Computed values

According to DFT-PBEsol, ordered WNbSi1.5Ge0.5 in Pmm2 has a D_calc of 9.631 g/cm³, an average distance from each atom to its closest neighbor of 2.566 Å, a lattice parameter along the a axis of 2.968 Å, a b lattice parameter of 7.679 Å, a lattice parameter c of 5.375 Å and a mean bond length between the Nb site and its 12 nearest neighbours of 2.839 Å.
According to DFT-PBEsol, rhombohedral lanthanum aluminium oxide has a computed min. direct gap of 3.993 eV. Measurements on it find a band gap of 5.6 eV (single crystal, optical measurement).
At the DFT (LDA) level, LaSc in P4/mmm (+2% biaxial strain in the (001) plane) shows a mean atomic volume of 27.7 A^3/atom.
According to DFT-PBE, marcasite-type ruthenium diarsenide (remark: without LO-TO splitting) has a highest phonon wavenumber at q = 0 (without LO–TO splitting) of 293 cm⁻¹.